Simulation summary

crystal  space group  system  functional  remark  result  measured
hexagonal Ti₂Cr₂AlN₃  P6₃mc  -4.5% biaxial strain in the (0001) plane, other dimensions held  PBE  -  DOS near EF (about ±0.4 eV) 0.620 states/eV per atom; energy difference ΔE with respect to the unstrained lattice 71.86 meV/atom; mean in-plane stress (negative in compression) -24.47 GPa  -
hexagonal Ga₂SeS  P6̄m2  -  PBE+D3(BJ)  doubtful  mean clamped-ion dielectric constant 7.306; n∞ (orientational average) 2.703  Ga2SeS (alloy, P63/mmc): electronic permittivity 6.21 (single-oscillator fit of optical refractive index)
monoclinic BaSeS  Cc  -  HSE06@PBE  -  calculated smallest direct gap 1.978 eV  -
beta-LiAlH₄  -  -  PBEsol+D3(BJ)  without LO-TO splitting  highest optical phonon frequency at Γ 1738 cm^-1  LiAlH4 (alpha, monoclinic, P21/c): highest zone-centre phonon 1829 cm⁻¹ (powder, 300 K, Raman spectroscopy)
trigonal Cu₂BiGaO₄  P3̄m1  -  r2SCAN  -  mean atomic volume 13.8 Å³/atom  -
orthorhombic WAg  Cmmm  -  RPBE  -  ΔEf 0.68 eV/atom  -
monoclinic Sc₂AlN₃  C2/m  -  PET-OMat-S (machine-learned potential)  -  min. optical phonon freq. at Γ (imag. as negative) 163.1 cm^-1  -
orthorhombic LiHfZr₂  Pmm2  -  SCAN  -  calculated bandgap energy 0.00 eV  -